First-principles data

B1 NaCl, (0 0 1) surface plane, thickness t = 8.4 Å
functional: PBE0@PBE
E_vac − E_CBM: 1.01 eV
measured: NaCl (Fm-3m): electron affinity = 0.5 eV

wurtzite GaN, (101̄0) surface plane, thickness t = 8.4 Å
functional: optB88-vdW
E_vac − E_CBM: 4.33 eV
measured: electron affinity = 4.06 eV ((10-10) face, scanning tunnelling spectroscopy in vacuum)

ZrNiSi₂ (zirconium nickel silicide) (Pmn2₁, orthorhombic)
functional: DFT (PBE)
electronic DOS in a window of about ±0.2 eV centered on the Fermi energy: 0.282 states/eV per atom

B2 CoFe (Pm-3m), (110) surface, 4.0 Å film
functional: DFT (r2SCAN)
remark: doubtful: it includes the strain energy of another functional's geometry
surface energy γ: 2.67 J m-2

delta-AuSn (P6₃/mmc, hexagonal), (112̄0) surface plane, thickness t = 8.6 Å
functional: LDA (VWN)
remark: doubtful: it includes the strain energy of another functional's geometry
surface energy γ: 0.87 J m-2

ordered Mg₀.₅Cd₀.₂₅Zn₀.₂₅O (Pmm2, orthorhombic)
functional: DFT (PBEsol)
electron effective mass: 0.24 m₀

orthorhombic PtSi, Ga substitutional on Si (GaSi), with 12.5% gallium
functional: DFT (PBEsol)
electronic DOS in a window of about ±0.4 eV centered on the Fermi energy: 0.220 states/eV per atom

Ru-Al compound Ru₂Al₃ (I4/mmm, tetragonal)
functional: LDA (VWN)+SOC
electronic DOS in a window of about ±0.2 eV centered on the Fermi energy: 0.278 states/eV per atom